Within DFT (r2SCAN), rhombohedral Sc4Zr3O12 (space group R3) is found to have an atomic volume of 11.7 Å^3/atom.

Within DFT (r2SCAN), Zr2Hg (space group I4/mmm) is found to have a volumetric mass density of 9.46 g/cm³, a signed distance to the hull of all other phases (positive above) of 30 meV per atom, a cohesive energy of 4.14 eV atom⁻¹ and a DOS at E_F of 0.97 per eV per atom.

cubic Rb2BaOsO6 (space group Fm-3m) was studied in DFT (r2SCAN), where its electronic contribution to the dielectric constant from r2SCAN equals 3.87.

Within DFT (r2SCAN), rhombohedral MgZnTi2O6 (space group R3) is found to have a first-step mass gain due to Si uptake of 5.0 %.

Within DFT (r2SCAN), monoclinic LiSbO2 (space group C2/c) is found to have an electronic contribution to the dielectric constant from r2SCAN of 3.94.

KTcF4 (space group P21/c) was studied in r2SCAN+rVV10, where its net magnetic moment μ equals 0.00 μB per atom.

Within r2SCANh, SrCa2PN (space group Pnma) is found to have a net magnetic moment μ of 0.00 μB per atom.

perovskite GdCrO3 was studied in r2SCAN+U, where its computed smallest valence-to-conduction band separation at the same k-point equals 2.99 eV. In the lab, it shows a band gap of 3.21 eV (powder, UV-Vis diffuse reflectance).

rhombohedral MnTi2GeO6 (space group R3) was studied in r2SCAN+U, where its atomic volume equals 11.7 Å^3/atom.

Within r2SCAN+D4, triclinic SiOSeCl6 (space group P-1) is found to have a net magnetic moment μ of 0.00 μB per atom.

Within DFT (PBE), orthorhombic Sc5Ni2Te2 (space group Cmcm) is found to have a volumetric mass density of 5.23 g/cm³, a signed distance to the hull of all other phases (positive above) of 19 meV per atom, a cohesive energy of 4.65 eV atom⁻¹ and a DOS at E_F of 1.12 per eV per atom.

monoclinic V2O3F (space group Pc) was studied in r2SCAN+U, where its volumetric mass density equals 4.86 g/cm³. In experiments on V2O3F (rutile, P42/mnm), the density is 4.57 g/cm³ (X-ray density, X-ray cell).

Within DFT (r2SCAN), tetragonal MnFe6ZnC (space group I-4m2) is found to have an atomic volume of 11.5 Å^3/atom.

Within hybrid DFT (HSE06), rhombohedral NaHfPS (space group R3m) is found to have an atomic volume of 20.7 Å^3/atom.

Within DFT (r2SCAN), the (210) surface plane of β-brass (CuZn) is found to have a surface energy σ of 1.55 J m-2.

Within DFT (r2SCAN), MgAl2H8 (space group Cmmm) is found to have a net magnetic moment μ of 0.00 μB per atom.